monoclinic hexaiodobenzene (P21/c) by PET-OMAD-S+D3(BJ) (machine-learned potential) => volume 22 Å³ per atom [experiment: volume = 25.07 Å³/atom (100 K, diffraction)]
anatase titania, ε_[100] = -1%, uniaxial by LAK => onset of strong absorption (10 per μm) 3.347 eV, reflectance at 589 nm 19.64 %, refractive index at 589 nm 2.592, extinction coefficient at 589 nm 0.000, refractive index at 193 nm 1.952, extinction coefficient at 193 nm 1.025 [experiment: unstrained TiO2 (anatase, I41/amd): refractive index = 2.55 (powder)]
Cu2GeSe3 (Cc) by PET-OMAD-S (machine-learned potential) => volume 21 Å³ per atom [experiment: volume = 21.48 Å³/atom (293 K, diffraction)]
Ta2MoWSi2C6 (Cm), +1.2% biaxial strain in the (001) plane by r²SCAN => volume 13 Å³ per atom
monoclinic Sb4SSe5 (C2/m), -2.4% isotropic strain within the (001) plane by PBEsol => density of states within about 0.2 eV of the Fermi level 0.221 states/eV per atom, energy relative to the unstrained cell 7.290 meV/atom, mean in-plane stress, positive in tension -1.710 GPa
CdZn3S4 (P-4m2) by HSE06 => calculated band gap 3.0 eV [experiment: Cd0.25Zn0.75S (alloy, P63mc): band gap = 3.2 eV (film, optical absorption)]
tetragonal copper zirconium phosphide CuZrP2 (P4/nmm) by HSE06 => volume 15 Å³ per atom
tetragonal Ge4SSeTe2 (I-42m) by vdW-DF-C09 => volume 30 Å³ per atom